r2SCAN+D4 predicts that Al<sub>3</sub>PBiSb in P3m1, #156 (remark: doubtful: the gap is so narrow that the bands may be crossed or inverted) has a calculated band gap of 0.1 eV. r2SCAN+D3(BJ) gives A15 Zr<sub>3</sub>Au a calculated band gap of 0.0 eV. Measurements on it find a band gap of 0 eV (a metal, no gap). r2SCAN+D4 gives HgCdC4N4S4 in I-4 (+3% uniaxial strain along [100]) a calculated band gap of 2.8 eV. In experiments on unstrained HgCdC4N4S4 (I-4), the band gap is 3.27 eV. r²SCAN predicts that MgAgAl in Cmcm, #63 (fixed MgCuAl cell) has a calculated band gap of 0.0 eV. HSE predicts that Nb<sub>3</sub>Au<sub>2</sub> in I4/mmm, #139 (-1.5% uniaxial strain parallel to [100]) has a calculated band gap of 0.0 eV. SCAN gives Ba<sub>3</sub>GeSn<sub>2</sub>O<sub>9</sub> in P-3m1, #164 a calculated band gap of 0.9 eV. QSGW predicts that AsSI in P3m1 (on the lattice of SbSI) has a calculated band gap of 2.3 eV. WC gives AgAlS2 in P3m1 a calculated band gap of 1.7 eV. Experimentally, AgAlS2 (I-42d) has a band gap of 3.13 eV (single crystal, room-temperature gap). HSE gives Hf<sub>2</sub>TaRu in P4/mmm, #123 a calculated band gap of 0.0 eV. HISS predicts that CoPt<sub>4</sub>Ni in P4/mmm, #123 (+2.25% uniaxial strain parallel to [100]) has a calculated band gap of 0.0 eV. AM05 gives AuCu<sub>3</sub>Zn<sub>4</sub> in P4/mmm, #123 a calculated band gap of 0.0 eV. GGA-PBEsol gives NbGa in Cmcm, #63 a calculated band gap of 0.0 eV. HSEsol gives LiAuGe<sub>2</sub> in P-6m2, #187 (remark: doubtful: so small a gap may close between the k-points) a calculated band gap of 0.1 eV. r²SCAN gives phenacite-type Ge<sub>3</sub>N<sub>4</sub> a calculated band gap of 2.7 eV. M06-SX gives Rb<sub>2</sub>MnI<sub>4</sub> in I4/mmm, #139 a calculated band gap of 4.0 eV. evGW0@r2SCAN gives stannite-type Cu<sub>2</sub>HgSiTe<sub>4</sub> (-0.8% uniaxial strain parallel to [100]) a calculated band gap of 0.5 eV. r2SCAN+D3(BJ)-ATM predicts that BaPdZn<sub>2</sub>Si in I4mm, #107 has a calculated band gap of 0.0 eV. HSE06+D3(BJ) gives NbZrS<sub>2</sub>Te<sub>2</sub> in Cm, #8 a calculated band gap of 0.0 eV. HSEsol predicts that rock-salt TaC in Fm-3m (+4.5% uniaxial strain along [110]) has a calculated band gap of 0.0 eV. HSEsol gives Pb3ZnSe3Te in R3m (remark: doubtful: this method may have relaxed the cell to another structure than the given one) a calculated band gap of 0.5 eV. HSE predicts that TaIr in I4<sub>1</sub>/amd, #141 has a calculated band gap of 0.0 eV. HSE03 predicts that BaPt in P6<sub>3</sub>/mmc, #194 has a calculated band gap of 0.0 eV. r²SCAN gives LaPbO2Br in I4mm (+2% biaxial strain in the (001) plane, other dimensions held) a calculated band gap of 3.3 eV. r2SCAN+SOC gives Ti<sub>2</sub>AgPdGa<sub>2</sub> in P-6m2, #187 (at 12 gigapascals) a calculated band gap of 0.0 eV. HSE predicts that MnCd<sub>3</sub>O<sub>4</sub> in Pmmm, #47 (remark: not the ground state; doubtful) has a calculated band gap of 0.2 eV. Hartree-Fock gives Fr<sub>2</sub>CuAgTiS<sub>4</sub> in C222, #21 (+1% uniaxial strain parallel to [010]) a calculated band gap of 8.7 eV. DD-RSH-CAM gives Sr<sub>3</sub>OSe<sub>2</sub> in P-3m1, #164 (fixed Sr<sub>3</sub>OS<sub>2</sub> cell) a calculated band gap of 3.3 eV. optB86b-vdW+SOC gives PtPd<sub>3</sub> in Pm-3m, #221 (fixed PtNi<sub>3</sub> cell) a calculated band gap of 0.0 eV. DD-RSH-CAM predicts that LaZrBiO6 in P312 (keeping the LaZrSbO6 lattice) has a calculated band gap of 4.9 eV. HSE12 gives Zr<sub>4</sub>InAl in P-6m2, #187 a calculated band gap of 0.0 eV. EV93 gives CaZrN<sub>2</sub> in R-3m, #166 a calculated band gap of 0.7 eV. SCAN+rVV10 predicts that Sr<sub>6</sub>S<sub>5</sub>Se in C2/m, #12 has a calculated band gap of 2.8 eV.